First-principles data

Compound & Symmetry & System & measured & Method & Remark & Result \\
\hline
CdI2-type FeBr2 & P-3m1 & - & volume 25.63 Å³/atom (293 K, diffraction) & rev-vdW-DF2 & - & atomic volume 24.2 Å³ per atom \\
(111) L12 Pd3Au surface & Pm-3m & thickness t = 6.8 Å & - & DFT (PBEsol) & - & surface energy per unit area 1.54 J m⁻² \\
trigonal Zn3SSeTe & P3m1 & - & - & DFT (PBE) & - & a-axis lattice constant 4.097 Å; c-axis lattice parameter 10.04 Å \\
(010) orthorhombic CoFe surface & Cmme & thickness t = 6.0 Å & - & revPBE & doubtful: it includes the strain energy of another functional's geometry & surface energy per unit area 2.35 J m⁻² \\
pyrite-type RuTe2 & - & I_Te center, 1 out of 16 & - & MACE-MPA-0 (machine-learned potential) & - & energy of substitution 1.21 eV \\
trigonal GdLuO3 & P3m1 & - & - & MACE-MPA-0 (machine-learned potential) & - & ΔH_f -3.66 eV atom⁻¹ \\
(10-10) hexagonal MgAu2Al surface & P6_3/mmc & thickness t = 3.8 Å & - & DFT (PBE) & - & surface energy per unit area 1.17 J m⁻² \\
BiSb3S2Te4 & Cm & neutral S-on-Te antisite (site 3 of 4), 30-atom cell, from the pure elements & - & PET-OMAD-S+D3(BJ) (machine-learned potential) & - & E_f -0.27 eV \\
monoclinic CdAl2Se4 & C2 & - & CdAl2Se4 (I-4): volume 25.20 Å³/atom (diffraction) & DFT (PBEsol) & - & atomic volume 25.3 Å³ per atom \\
hexagonal NbWTe4 & P-6m2 & neutral Nb_i center, 24-atom supercell, referenced to the pure elements & - & MS2 & doubtful: it includes the strain energy of another functional's geometry & E_f 0.87 eV \\
(11-20) rhombohedral Ga2Al2SbAs3 surface & R3m & thickness t = 4.1 Å & - & DFT (r2SCAN) & - & calculated min. direct gap 2.007 eV \\
(110) tetragonal MgZrRuIn surface & P4mm & thickness t = 9.3 Å & - & optB88-vdW & - & density of electronic states g(E) within roughly 0.2 eV on either side of the Fermi level 0.724 states/eV per atom \\
trigonal La2Pd4CdPb & P-3m1 & - & - & PET-MAD-S 1.6 (machine-learned potential) & - & C44 25.22 GPa \\
(001) rock-salt TiN surface & - & thickness t = 10.4 Å & - & LDA (VWN) & - & density of electronic states g(E) within roughly 0.2 eV on either side of the Fermi level 0.408 states/eV per atom \\
NbSnTe4 & P2/m & Pt substituting for Sn, 1 in 4 & - & PBE+D3(BJ) & - & a-axis lattice constant 6.153 Å; b lattice parameter 3.770 Å; c-axis lattice parameter 7.352 Å; mean distance between the dopant and its 6 nearest neighbours 2.716 Å; lattice volume change on a per-atom basis -1.798 % \\
(001) orthorhombic TiO2 surface & Pnma & thickness t = 18.0 Å & TiO2 (P42/mnm): ionisation energy 7.36 eV (single crystal, (001) face, photoelectron spectroscopy) & DFT (PBEsol) & - & ionization potential 6.65 eV \\
trigonal Si6SnC5 & P31m & - & - & SevenNet-l3i5 (machine-learned potential) & - & atomic volume 13.0 Å³ per atom \\
monoclinic ScGaYAlN4 & Pm & neutral V_N center (next to 2 Ga, 1 Sc and 1 Y), 32-atom supercell, referenced to the pure elements & - & DFT (PBEsol) & - & E_f 2.93 eV \\
tetragonal IrPd & P4/mmm & - & - & DFT (PBEsol) & - & density of electronic states g(E) within roughly 0.4 eV on either side of the Fermi level 1.290 states/eV per atom; Drude plasma energy ħω_p averaged over directions 7.742 eV; Drude plasma frequency for light polarized in the basal plane 7.789 eV; Drude plasma energy ħω_p along the c axis 7.648 eV; direction-averaged ρλ 4.847 10⁻¹⁶ Ω m²; basal-plane ρλ 4.927 10⁻¹⁶ Ω m² \\
TaWCO & P3m1 & (11-20) surface, 4.5 Å film & - & DFT (PBE) & - & density of electronic states g(E) within roughly 0.2 eV on either side of the Fermi level 0.438 states/eV per atom \\
TaMn & Cmmm & (100) surface, 6.4 Å film & - & DFT (PBE) & - & magnetization M 1.11 μ_B/atom \\
orthorhombic Pd4Au3Ag2In3 & Imm2 & - & - & DFT (r2SCAN) & - & density of electronic states g(E) within roughly 0.4 eV on either side of the Fermi level 0.323 states/eV per atom \\
perovskite KZnF3 & Pm-3m & - & - & DFT (PBEsol) & - & m_e* 0.44 m_e \\
KNa2Cl3 & Immm & (010) surface, 14.8 Å film & - & WC & - & surface energy per unit area 0.16 J m⁻² \\
(010) orthorhombic SiSn surface & Imm2 & 11.1-Å-thick slab passivated with hydrogen & - & SCAN & - & conduction band minimum below the vacuum level 3.82 eV \\
AuGaS2 & R3m & sheet, 4 layers & - & PBEsol+D3(BJ) & doubtful & vacuum work function 4.37 eV \\
trigonal PdPtTe2 & P-3m1 & - & - & DFT (PBEsol) & - & a-axis lattice constant 4.183 Å; c-axis lattice parameter 5.599 Å \\
rhombohedral SnO2 & R32 & - & SnO2 (P42/mnm): volume 11.92 Å³/atom (diffraction) & rigid-ion Morse (force field) & - & atomic volume 29.0 Å³ per atom \\
SnGe & F-43m & (110) surface, 6.5 Å film, hydrogen-capped & - & hybrid DFT (HSE06) & - & ionization potential 4.97 eV \\
rhombohedral YZnGaO4 & R3m & Ag_Zn center, 1 out of 4 & - & DFT (PBEsol) & - & a-axis lattice constant 3.478 Å; c-axis lattice parameter 25.03 Å; mean distance between the dopant and its 4 nearest neighbours 2.200 Å; lattice volume change on a per-atom basis 1.928 % \\
D019 Mg3Sn & - & - & - & DFT (PBEsol) & - & ΔH_f -0.14 eV atom⁻¹ \\
SnGeO4 & Cmmm & (010) surface, 10.0 Å film & - & PET-OMat-S+D3(BJ) (machine-learned potential) & - & surface energy per unit area 1.36 J m⁻² \\